First-principles data

V_O[0] (site 4 of 12) in triclinic BaPdI4O12 [P1] (36-atom cell) was studied in hybrid DFT (HSE06), where its computed largest E_g near the Fermi energy equals 3.009 eV and its computed HOMO-LUMO energy gap ΔE_HL equals 3.009 eV. Experiment gives undoped BaPdI4O12 (P1) a band gap of 1.97 eV (UV-vis diffuse reflectance). Y substituting for Ti in ramsdellite TiO2 [Pnma] (1 in 8) was studied in hybrid DFT (HSE06), where its computed largest E_g near the Fermi energy equals 2.568 eV, its computed HOMO-LUMO energy gap ΔE_HL equals 2.568 eV, its net magnetic moment of the simulation cell (spin only) equals 1 Bohr magnetons and its highest spin magnetic moment among all atomic sites equals 0.786 Bohr magnetons. Measurements on TiO2 (TiO2(B)) find a band gap of 3.0 eV (n-type). Ag_Sr in rock-salt SrO [Fm-3m] (1 in 16) was studied in DFT-PBEsol, where its computed largest E_g near the Fermi energy equals 2.706 eV and its computed HOMO-LUMO energy gap ΔE_HL equals 0.000 eV. When undoped SrO (NaCl type, Fm-3m) is measured, the band gap is 6.0 eV (approximate). Within hybrid DFT (HSE06), tetragonal In4PAsSb2 [I-42m] is found to have a computed largest E_g near the Fermi energy of 0.281 eV and a computed HOMO-LUMO energy gap ΔE_HL of 0.281 eV. Within B1WC, As_Se in tetragonal Sr2Mn2OSe2F2 [I4/mmm] (1 in 8) is found to have a computed largest E_g near the Fermi energy of 1.753 eV and a computed HOMO-LUMO energy gap ΔE_HL of 0.000 eV. Within hybrid DFT (HSE06), orthorhombic GaAl6P2As5 [Imm2] is found to have a computed largest E_g near the Fermi energy of 2.080 eV and a computed HOMO-LUMO energy gap ΔE_HL of 2.080 eV. Al_Zn in tetragonal MgZn2O3 [I4/mmm] (10% Al) was studied in hybrid DFT (HSE06), where its computed largest E_g near the Fermi energy equals 2.929 eV and its computed HOMO-LUMO energy gap ΔE_HL equals 0.000 eV. As measured, MgZn2O3 (alloy, P63mc) has a band gap of 3.99 eV (film, optical transmission). Within hybrid DFT (HSE06), a neutral Na vacancy in CsNa2Bi [Pmmn] (32-atom cell) is found to have a computed largest E_g near the Fermi energy of 0.445 eV and a computed HOMO-LUMO energy gap ΔE_HL of 0.000 eV. monoclinic Y6TaNbO14 [C2/m] was studied in hybrid DFT (HSE06), where its computed largest E_g near the Fermi energy equals 4.699 eV and its computed HOMO-LUMO energy gap ΔE_HL equals 4.699 eV. Within DFT-PBEsol, Br substituting for I (site 2 of 2) in Rb2InBiI6 [R3] (1 in 24) is found to have a computed largest E_g near the Fermi energy of 0.935 eV and a computed HOMO-LUMO energy gap ΔE_HL of 0.935 eV. cubic BeCd3Te4 [P-43m] was studied in hybrid DFT (HSE06), where its computed largest E_g near the Fermi energy equals 2.024 eV and its computed HOMO-LUMO energy gap ΔE_HL equals 2.024 eV. Pb_Sc in a sheet of ScPS4 (1 in 6) was studied in r²SCAN+rVV10, where its computed largest E_g near the Fermi energy equals 1.842 eV and its computed HOMO-LUMO energy gap ΔE_HL equals 0.263 eV. V_Pb[0] (site 2 of 6) in orthorhombic Pb8Se3Te5 [Pmm2] (32-atom cell) was studied in DFT-PBEsol, where its computed largest E_g near the Fermi energy equals 0.333 eV and its computed HOMO-LUMO energy gap ΔE_HL equals 0.000 eV. Within DFT-PBEsol, I_S (site 3 of 3) in hexagonal Ga2S3 (1 in 18) is found to have a computed largest E_g near the Fermi energy of 1.359 eV and a computed HOMO-LUMO energy gap ΔE_HL of 0.000 eV. When undoped Ga2S3 (Cc) is measured, the band gap is 3.2 eV. As_Se (site 1 of 2) in monoclinic Mg3Se2Te [Cc] (1 in 16) was studied in SOGGA, where its computed largest E_g near the Fermi energy equals 1.561 eV and its computed HOMO-LUMO energy gap ΔE_HL equals 0.117 eV. Within DFT (LDA), P substituting for O (site 3 of 4) in Li6Nb2O7 [P-1] (14.3% P) is found to have a computed largest E_g near the Fermi energy of 1.057 eV and a computed HOMO-LUMO energy gap ΔE_HL of 0.000 eV. Se_S (next to 3 Bi) in rhombohedral Ge2Bi2S2Te3 [R3m] (1 in 8) was studied in r²SCAN+rVV10, where its computed largest E_g near the Fermi energy equals 0.636 eV and its computed HOMO-LUMO energy gap ΔE_HL equals 0.636 eV. Within hybrid DFT (HSE06), V_As[0] (next to 2 Al and 2 In) in orthorhombic In3AlAs4 [Amm2] (32-atom cell) is found to have a computed largest E_g near the Fermi energy of 0.514 eV, a computed HOMO-LUMO energy gap ΔE_HL of 0.036 eV, a net magnetic moment of the simulation cell (spin only) of 1 Bohr magnetons and a highest spin magnetic moment among all atomic sites of 0.076 Bohr magnetons. V_Mn[0] in rhombohedral HgMnF6 [R-3] (32-atom cell) was studied in DFT (LDA) (remark: doubtful: the moment doesn't fit the electron count, so bands are partly filled on this k-mesh), where its computed largest E_g near the Fermi energy equals 1.279 eV and its computed HOMO-LUMO energy gap ΔE_HL equals 0.000 eV. Within HSE06+D3(BJ), As_S (next to 3 Sn) in trigonal HfSnSSe3 [P3m1] (1 in 6) is found to have a computed largest E_g near the Fermi energy of 0.681 eV and a computed HOMO-LUMO energy gap ΔE_HL of 0.000 eV. Sb_Bi in trirutile MgBi2O6 (1 in 8) was studied in hybrid DFT (HSE06), where its computed largest E_g near the Fermi energy equals 1.352 eV and its computed HOMO-LUMO energy gap ΔE_HL equals 1.352 eV. When undoped MgBi2O6 (trirutile, P42/mnm) is measured, the band gap is 1.61 eV. Within DFT-PBEsol, Sr_La in hexagonal LaYO3 [P-6m2] (1 in 6) is found to have a computed largest E_g near the Fermi energy of 2.071 eV and a computed HOMO-LUMO energy gap ΔE_HL of 0.000 eV. Te_Sb in tetragonal Al5AsSb4 [I-4] (1 in 16) was studied in DFT (LDA), where its computed largest E_g near the Fermi energy equals 1.244 eV and its computed HOMO-LUMO energy gap ΔE_HL equals 0.000 eV. O_i[0] in orthorhombic SrAl2S4 [Cccm] (28-atom cell) was studied in RS-DDH, where its computed largest E_g near the Fermi energy equals 4.987 eV and its computed HOMO-LUMO energy gap ΔE_HL equals 4.987 eV.